Formula & Space group & System & Method & Remark & Result & experiment \\
\hline
Ba1 Nb2 O6 Pb1 & P4/mmm, #123 & - & GGA-PBE & - & density of electronic states g(E) within roughly 0.4 eV on either side of the Fermi level 0.286 states/eV per atom & - \\
indium(III) antimonide & - & (110) facet, 14.1 Å film & WC & - & valence band maximum below the vacuum level 4.6 eV & ionisation energy = 4.84 eV (single crystal, (110) face, 1x1 surface) \\
As1 Ga1 Sn2 Y2 & Amm2, #38 & (010) facet, 8.8 Å film & GGA-PBE & - & density of electronic states g(E) within roughly 0.2 eV on either side of the Fermi level 0.455 states/eV per atom & - \\
Al2 Ni1 Rh1 & P4/mmm, #123 & neutral nickel-on-aluminum antisite defect (NiAl), 32-atom cell, from the pure elements & MACE-MPA-0 (machine-learned potential) & - & defect formation energy 1.3 eV & - \\
SrPb & Cmcm & - & GGA-PBEsol & - & density of electronic states g(E) within roughly 0.2 eV on either side of the Fermi level 0.446 states/eV per atom & - \\
NaCl-type lithium hydride & - & neutral lithium monovacancy (VLi), 54-atom cell, Li-rich & r²SCAN & - & defect formation energy 3.5 eV & - \\
C1 Hf1 N2 Zr2 & P-3m1, #164 & - & GGA-PBEsol & - & density of electronic states g(E) within roughly 0.2 eV on either side of the Fermi level 0.286 states/eV per atom; shear modulus (VRH average) 174.3 GPa; isotropic Young's modulus in the Voigt–Reuss–Hill (VRH) scheme 427.1 GPa; C11 484.7 GPa; C12 136.9 GPa; C13 160.5 GPa & - \\
brucite MgH2O2 & P-3m1 & - & MACE-MPA-0+D3(BJ) (machine-learned potential) & - & mean atomic volume 8 Å^3/atom & volume = 8.20 Å³/atom (diffraction) \\
Fe1 Mn1 Pd6 & Fm-3m, #225 & - & r²SCAN & - & density of electronic states g(E) within roughly 0.4 eV on either side of the Fermi level 0.659 states/eV per atom; spin polarization P close to the Fermi level -32.16 %; maximum atom-resolved spin moment 4.181 Bohr magnetons & - \\
Fe1 Ni1 & Pm-3m, #221 & - & LDA & doubtful: it includes the strain energy of another functional's geometry & mixing energy relative to Fe and Ni in the Im-3m structure 80.22 meV atom⁻¹ & - \\
lithium antimonide & Fm-3m, #225 & neutral lithium monovacancy (VLi) (next to 8 Li), 64-atom cell, Li-rich & PBE+D3(BJ) & doubtful: it includes the strain energy of another functional's geometry & defect formation energy 1.0 eV & - \\
barium metaniobate & P-31m, #162 & - & GGA-PBE & - & formation enthalpy -2.9 eV per atom & - \\
orthorhombic magnesium silicon nitride & - & neutral silicon monovacancy (VSi), 32-atom cell & HSEsol & - & calculated maximum bandgap in the neighbourhood of the Fermi energy 2.579 eV; calculated E_LUMO − E_HOMO 1.145 eV; cell spin magnetic moment 4 Bohr magnetons; maximum atom-resolved spin moment 0.583 Bohr magnetons & undoped MgSiN2 (wurtzite-type superstructure, orthorhombic, Pna21): band gap = 5.6 eV (powder, X-ray absorption and emission spectroscopy) \\
Fe1 Li1 P1 & P4/nmm, #129 & - & r2SCAN+SOC & - & density of electronic states g(E) within roughly 0.4 eV on either side of the Fermi level 0.470 states/eV per atom & - \\
Ca1 Cd1 Cl4 & C2/m, #12 & 2D slab, 2 layers & r2SCAN+D3(BJ) & - & calculated direct band gap 4.630 eV & - \\
TaWTe4 & Cm & - & PBE+D3(BJ) & - & average interlayer spacing 6.681 angstrom & - \\
wurtzite AlP & P63mc & (11-20) surface, 5.8 Å film & GGA-PBEsol & - & average nearest-neighbor distance 2.331 angstrom; film thickness (nucleus to nucleus) 4.213 angstrom; minimum atomic pair distance r_min 2.305 angstrom & - \\
t-zirconium oxide & - & (100) facet, 3.6 Å film & LDA & - & valence band maximum below the vacuum level 6.4 eV & - \\
TiMoTe3Se & - & sheet & LDA & - & calculated energy band gap 0.0 eV & - \\
C3 Nb2 Ta2 & R3m, #160 & - & PET-OMAD-S (machine-learned potential) & without LO-TO splitting & highest phonon wavenumber at q = 0 (without LO–TO splitting) 693 cm⁻¹ & - \\
Mo1 Si6 W2 & I4/mmm, #139 & - & PET-OMat-S (machine-learned potential) & - & formation enthalpy -0.4 eV per atom & - \\
Al3NPSb & Cm & (010) surface, 3.6 Å film & r²SCAN & - & surface energy 0.5 J m-2 & - \\
Laves phase CsBi2 & Fd-3m & neutral Bi vacancy, 24-atom cell & WC & doubtful & density of electronic states g(E) within roughly 0.4 eV on either side of the Fermi level 0.381 states/eV per atom & - \\
A-type europium sesquioxide & - & (0001) facet, 11.9 Å film & GGA-PBE & - & work function Φ 5.3 eV & Eu2O3 (phase not stated): work function = 2.48 eV (apparent, from Richardson plot, thermionic emission) \\
Bi2 Mg1 Ti1 Zr2 & Immm, #71 & (100) facet, 8.3 Å film & PET-OMat-S (machine-learned potential) & - & surface energy 0.9 J m-2 & - \\
ordered Ta0.5Nb0.5SeTe & P-6m2, #187 & vanadium substitutional on niobium, 1 in 4 & PBE+D3(BJ) & - & density of electronic states g(E) within roughly 0.4 eV on either side of the Fermi level 0.705 states/eV per atom; spin polarization P close to the Fermi level -9.83 %; cell spin magnetic moment 2.784 Bohr magnetons; maximum atom-resolved spin moment 1.268 Bohr magnetons & - \\
ordered Sn0.25Ge0.75 & P3m1, #156 & - & GGA-PBEsol & - & density of electronic states g(E) within roughly 0.4 eV on either side of the Fermi level 0.132 states/eV per atom & - \\
ordered As2S1.5Se1.5 & Cm, #8 & 2D slab, 3 layers & PBE0@PBE & doubtful & electron affinity 3.7 eV & - \\
Bi1 S3 Sb1 & P-1, #2 & neutral antimony monovacancy (VSb), 30-atom cell & PBE+D3(BJ) & - & mean outward relaxation of the nearest neighbours around the defect 0.101 angstrom; largest displacement of a host atom 0.287 angstrom & - \\
Bi3 Sb1 Se6 & - & 2D slab & TPSS & doubtful & valence band maximum below the vacuum level 5.8 eV & - \\
Co1 Fe1 Ni1 & P3m1, #156 & (11-20) facet, 6.1 Å film & GGA-PBEsol & - & magnetic moment 1.7 μB/atom & - \\
Ag1 As2 & Pnnm, #58 & (001) facet, 6.8 Å film & GGA-PBE & - & average nearest-neighbor distance 2.528 angstrom; film thickness (nucleus to nucleus) 4.561 angstrom; minimum atomic pair distance r_min 2.454 angstrom & - \\